First-principles data

Task: estimate the PBE0@PBE result for rhombohedral YAlSe$_3$ (R-3c).
Answer: calculated band gap 2.23 eV

Q: What does r2SCAN give for CdHgSeTe (P3m1)?
A: The volume is 32.2 Å³/atom.

Q: What does PBE give for orthorhombic Ga$_2$AlNP$_2$ (Imm2) (at 10 GPa) (remark: without LO-TO splitting)?
A: The highest zone-center phonon frequency is 599 cm-1.

Q: What does PBE give for trigonal In$_3$Ga$_3$N$_4$As$_2$ (P3m1) (+1% (10-10) biaxial strain, out-of-plane dimension fixed)?
A: The density of states within about 0.4 eV of the Fermi level is 0.085 states/eV per atom, the energy relative to the unstrained cell is 2.326 meV/atom and the mean in-plane stress, positive in tension is 2.133 GPa.

Task: estimate the r2SCAN result for ZnSiN2 (R3m).
Answer: volume 10.5 Å³/atom

Task: estimate the PBEsol result for orthorhombic SnBe$_4$SSe$_4$ (Imm2) (remark: without LO-TO splitting).
Answer: highest zone-center phonon frequency 589 cm-1

Task: estimate the LDA result for cubic Rb$_2$CuSbCl$_6$ (Fm-3m).
Answer: calculated smallest direct gap 1.668 eV

Q: What does PBE give for rhombohedral Zr$_2$CN (R-3m) (biaxially strained by +0.5% in the (0001) plane)?
A: The volume is 12.7 Å³/atom.

Task: estimate the WC result for rutile TiO2 (P42/mnm) (+0.75% biaxial strain in the (001) plane).
Answer: energy relative to the unstrained cell 1.331 meV/atom and mean in-plane stress, positive in tension 2.701 GPa

Q: What does PBEsol give for rhombohedral SnZnTe$_2$ (R-3m)?
A: The density is 6.888 g/cm³, the mean distance to the nearest neighbour is 2.929 Å, the lattice constant a is 4.205 Å, the lattice constant c is 20.74 Å and the mean distance from the Sn site to its 6 nearest neighbours is 3.096 Å.

Q: What does PET-MAD-S 1.6 (machine-learned potential) give for trigonal ordered AlAs$_{0.5}$Sb$_{0.5}$ (P3m1)?
A: The elastic constant C44 is 27.39 GPa.

Q: What does SevenNet-0 (machine-learned potential) give for orthorhombic La$_2$IrSn$_4$ (Amm2) (biaxially strained by +3% in the (010) plane)?
A: The volume is 28.0 Å³/atom.

Q: What does PBE give for monoclinic ordered Ga$_{0.5}$Al$_{0.5}$N (Cm)?
A: The shortest distance from Ga to its first shell of neighbours is 1.948 Å and the longest distance from Ga to its first shell of neighbours is 1.986 Å.

Task: estimate the PBE result for trigonal Mg$_2$HfZrSi$_2$ (P-3m1).
Answer: density of states within about 0.2 eV of the Fermi level 0.654 states/eV per atom

Task: estimate the PW91 result for Nb2CN (Pmmn) (-2% uniaxial strain along [001]).
Answer: density of states within about 0.2 eV of the Fermi level 0.413 states/eV per atom

Q: What does rev-vdW-DF2 give for hexagonal B$_2$NAs (P-6m2)?
A: The volume is 13.4 Å³/atom.

Q: What does HSE06 give for trigonal ordered MnS$_{0.5}$Se$_{0.5}$ (P3m1)?
A: The largest spin moment on one atom is 4.523 μB.

Q: What does LDA give for orthorhombic TaVS$_5$ (Pmm2) (at 9 GPa)?
A: The volume is 18.4 Å³/atom.

Q: What does MACE-MPA-0 (machine-learned potential) give for a sheet of WSSe (-0.75% biaxial strain in its plane)?
A: The lowest optical phonon at the zone centre (negative if imaginary) is 177.4 cm⁻¹.

Task: estimate the PBE result for orthorhombic ErNiGe$_2$ (Immm).
Answer: volume 17.5 Å³/atom
When it is measured, the volume is 17.06 Å³/atom (293 K, diffraction).

Q: What does PET-OMAD-S (machine-learned potential) give for tetragonal PbBi (P4/mmm) (biaxially strained by -2% in the (110) plane)?
A: The volume is 30.0 Å³/atom.

Task: estimate the revPBE+D3(BJ) result for a nanosheet of AgP$_2$BiSe$_6$ (biaxial strain ε$_∥$ = +1.5%).
Answer: electron affinity 4.21 eV

Task: estimate the WC result for monoclinic ordered Sn$_{0.25}$Si$_{0.75}$O$_2$ (C2/m).
Answer: mean electron effective mass 0.37 m_e

Task: estimate the SCAN result for Al4P2AsSb (Pmm2) (on the lattice of Ga4P2AsSb).
Answer: calculated smallest direct gap 1.246 eV